DFT results

1. LaY5Sc2O12 (P1), pressure: 6 GPa: PBEsol mean atomic volume 14 Å³/atom
2. Pt2NiAgCo8 (P2/m), +1% uniaxial strain along [010]: EAM (force field) mean atomic volume 12 Å³/atom
3. BaCoO2 (Cmme), ε_biax = -1.5% in the (010) plane: SevenNet-0 (machine-learned potential) mean atomic volume 15 Å³/atom [experiment: unstrained BaCoO2 (P3121): volume 16.62 Å³/atom (diffraction)]
4. Mg4Zn3O7 (R-3m), pressure: 4 GPa: PBEsol mean atomic volume 9 Å³/atom